Calculated properties

formula, space group, system, observed, functional, computed band gap [eV]
Li2RaSnSe4, "I-42m, tetragonal", "(100) surface plane, 3.6 Å film", -, HSE06, 2.71
LaPd2GaGe, "P4/nmm, tetragonal", "(100) surface plane, 4.3 Å film", -, PBEsol, 0.00
Zr3TiNi4Ge4, "P-43m, cubic", -, -, HSE06, 0.82
NbPtAu, "Cmcm, orthorhombic", -, -, MS1, 0.00
CuCoSnSe4, "Imma, orthorhombic", -, -, LDA, 0.00
SrAu6Ge, "R-3m, rhombohedral", "(11-20) surface plane, 6.9 Å film", -, HSE06, 0.00
Heusler YPd2Sn, -, "(110) surface plane, 4.7 Å film", "bulk YPd2Sn (Fm-3m): band gap 0 eV (a metal, no gap)", HSE06, 0.00
InSiCN, "P3m1, trigonal", -, -, PBE0, 3.42